{"formula": "Al2Ga2N3As", "sg": "P3m1", "xc": "LDA", "ΔEf [eV per atom]": -0.68}
{"formula": "InGaAsSb", "sg": "P3m1, No. 156", "case": "(11-20)-plane biaxial strain: +0.75%", "xc": "r2SCAN", "unit-cell edge length a [Å]": 4.346, "cell length c [Å]": 21.42, "density [g cm⁻³]": 5.455, "mean nearest-neighbor separation [Å]": 2.611, "min. As–1NN distance [Å]": 2.469, "largest As–ligand distance in the first coordination shell [Å]": 2.663}
{"formula": "PbCsBr₃", "sg": "I4/mcm, No. 140", "case": "(110)-plane biaxial strain: -0.8%", "xc": "r2SCAN", "relative permittivity εr (electronic contribution, averaged over directions)": 4.073, "orientationally averaged refractive index in the long-wavelength limit": 2.018}
{"formula": "HgZn₂AsI₃", "sg": "Pm, No. 6", "case": "(010)-plane biaxial strain: +1.6%", "xc": "PBEsol", "strain energy per atom [meV atom⁻¹]": 1.785, "avg. in-plane stress (+ = tension) [GPa]": 0.519}
{"formula": "RbCsGe₂F₆", "sg": "Pm, No. 6", "case": "fixed CsKGe₂F₆ cell", "xc": "HSE06", "mean nearest-neighbor separation [Å]": 2.067, "mean distance between the rubidium site and the 9 closest atoms [Å]": 3.092}
{"formula": "Sn₄NiPd", "sg": "R-3m, No. 166", "xc": "r²SCAN+rVV10", "ΔEf [eV per atom]": -0.26}
{"formula": "BiKSe₂", "sg": "R3m, No. 160", "experiment": "BiKSe2 (R-3m): band gap 1.09 eV (powder, diffuse reflectance)", "xc": "TASK", "calculated electronic band gap [eV]": 2.07}
{"formula": "Li₂RbCsTe₂", "sg": "P4mm, No. 99", "xc": "PBEsol", "θD from elastic constants [K]": 161.9}
{"formula": "HfGa₂MgO₆", "sg": "R3, No. 146", "xc": "LDA", "remark": "doubtful: it includes the strain energy of another functional's geometry", "ΔEf [eV per atom]": -2.88}
{"formula": "Ru₆TiP₄", "sg": "P-6m2, No. 187", "xc": "MS-B86bl", "near-Fermi-level density of states (DOS, window half-width ≈ 0.4 eV) [states/eV per atom]": 0.384}
{"formula": "Pb₃Mg₂S₅", "sg": "R-3m, No. 166", "case": "uniaxial strain ε = -1% along [1-100]", "xc": "r2SCAN", "softest optical mode frequency at q = 0 (negative if unstable) [cm-1]": 36.81}
{"formula": "AcAgPH", "sg": "P4/nmm, No. 129", "case": "strained +1.2% in shear between [100] and [001]", "xc": "SevenNet-0 (machine-learned potential)", "remark": "without LO-TO splitting", "highest optical phonon frequency at Γ [cm-1]": 918}
{"formula": "PbSr₂O₄", "sg": "P2₁/m, No. 11", "experiment": "PbSr2O4 (orthorhombic Pbam): band gap 1.75 eV (powder, 300 K, UV-Vis diffuse reflectance)", "xc": "r2SCAN", "calculated electronic band gap [eV]": 2.01}
{"formula": "Al₂La₂S", "sg": "R-3m, No. 166", "xc": "PBEsol", "single-crystal elastic constant C33 [GPa]": 88.80, "single-crystal elastic constant C44 [GPa]": 59.26, "polarization-averaged intraband plasma energy [eV]": 2.717, "in-plane Drude plasma frequency [eV]": 2.726, "intraband plasma energy for polarisation parallel to the c axis [eV]": 2.701, "orientation-averaged ρλ product [10⁻¹⁶ Ω m²]": 32.49}
{"formula": "Ga2AlAs3", "sg": "P3m1", "case": "+1.2% biaxial strain in the (0001) plane", "xc": "HSE06", "cell volume per atom [A^3/atom]": 23.4}
{"formula": "ZnMgGe", "sg": "F-43m, No. 216", "xc": "GAM", "ΔEf [eV per atom]": 0.33}
{"formula": "HgCs₂SiSe₄", "sg": "I-4, No. 82", "case": "fixed Cs₂HgGeSe₄ cell", "xc": "HSE06", "calculated electronic band gap [eV]": 2.30}
{"formula": "CdIn2SnN4", "sg": "I-42m", "xc": "HSE06", "conduction-band effective mass [m0]": 0.06}
{"formula": "PtCu2Al2", "sg": "Cm", "xc": "EAM (force field)", "incompressibility [GPa]": 122}
{"formula": "BiTeF", "sg": "P3m1", "xc": "r²SCAN0", "calculated Eg (direct) [eV]": 2.483}
{"formula": "GaZn₂Pt₂", "sg": "P-3m1, No. 164", "xc": "PBEsol", "calculated electronic band gap [eV]": 0.00}
{"formula": "CuAlSe2", "sg": "R3m", "xc": "rVV10", "near-Fermi-level density of states (DOS, window half-width ≈ 0.2 eV) [states/eV per atom]": 0.128, "relative energy E_rel (reference: I-42d structure) [meV atom⁻¹]": 85.03}
{"formula": "Zn₃Mg₂S₄Se", "sg": "R3m, No. 160", "case": "fixed Mg₂Cd₃S₄Se cell", "xc": "r2SCAN", "remark": "without LO-TO splitting", "highest optical phonon frequency at Γ [cm-1]": 339}
{"formula": "Ag₂SrSe₂", "sg": "I4/mmm, No. 139", "xc": "PBEsol", "conduction-band effective mass [m0]": 0.08}